DFT results

formula; space group; system; theory; remark; result; experiment
calcium carbide (Ca2C3); C2/m; (010) surface plane; r2SCAN+rVV10; -; surface energy 0.85 J/m^2; -
intermetallic Ba2SrPd; Immm; -; r2SCAN; -; atomic volume 48.9 Å^3/atom; -
ErMnO3 (erbium manganite); Pnma; (100) surface plane; r2SCAN; -; surface energy 1.21 J/m^2; -
HfPdAs; P-62m; (0001) surface; r2SCAN; -; WF 4.93 eV; -
α-manganese dioxide; -; (110) surface plane; r2SCAN+U; -; IP 7.64 eV; -
sodium lithium copper arsenide (NaLi2Cu3As2); R-3m; -; r2SCAN; -; incompressibility 45 GPa; -
indium titanium oxide (In2Ti2O7); C2/m; -; r2SCAN; -; magnetization M 0.00 Bohr magnetons per atom; -
spinel manganese thiochromite; Fd-3m; (311) surface plane; r2SCAN; may be polar; surface energy 0.96 J/m^2; -
ordered InAs0.75P0.25; P-43m; -; r2SCAN+rVV10; -; incompressibility 63 GPa; -
calcium nickel boride (Ca3Ni7B2); P6_3/mmc; -; r2SCAN; -; atomic volume 13.2 Å^3/atom; Ca3Ni7B2 (R-3m): volume = 13.71 Å³/atom (diffraction)
La2Te2S; Cmc2_1; -; HSE06; -; "calculated smallest direct band-gap energy Eg,dir 1.88 eV; density 5.63 g/cm³; E_hull (compound itself excluded from the hull) 37 meV per atom"; -
Ra3Ga2O5F2; I4/mmm; (001) surface plane; r2SCAN; -; surface energy 0.23 J/m^2; -